- uranyl divanadate (No. 14): r2SCAN net spin moment 0.00 μ_B/atom
- BaCo2Si2 (No. 139): r2SCAN net spin moment 0.00 μ_B/atom
- Heusler Rh2MnGe (No. 225): r2SCAN net spin moment 1.25 μ_B/atom [measured: net moment = 1.16 μB/atom]
- YPt7Al2 (No. 139): r2SCAN+rVV10 net spin moment 0.00 μ_B/atom
- Hf3PtN (No. 63): r2SCAN net spin moment 0.00 μ_B/atom
- TiNb2C2 (No. 166): r2SCAN net spin moment 0.00 μ_B/atom
- molybdenum borosilicide (No. 140): r2SCAN net spin moment 0.00 μ_B/atom
- Ti3VC4 (No. 166): r2SCAN net spin moment 0.00 μ_B/atom
- Cu3MgAs4O14 (No. 1): r2SCAN+U (remark: the magnetic order is undecided) net spin moment 0.05 μ_B/atom
- Pd4Cu (No. 139): r2SCAN (remark: the magnetic order is undecided) net spin moment 0.21 μ_B/atom
- AlSiCN (No. 156): r2SCAN+rVV10 net spin moment 0.00 μ_B/atom
- K2GeSe3 (P-1): r2SCAN+rVV10 net spin moment 0.00 μ_B/atom